According to r2SCAN, Li3TaO4 (C2/m) (biaxial ε∥ = +2%, (001) plane) has a volume of 9.6 Å³/atom. In the lab, unstrained Li3TaO4 (C2/c) shows a volume of 9.43 Å³/atom (293 K, diffraction). According to HSE12s, SrNiSi (P4/nmm) has a volume of 24.0 Å³/atom. At the r2SCAN level, ordered In0.5Al0.5P0.25As0.75 (P-4m2) shows a volume of 24.9 Å³/atom. At the PET-MAD-S 1.6 (machine-learned potential) level, zinc-blende BeS (F-43m) shows a volume of 14.4 Å³/atom.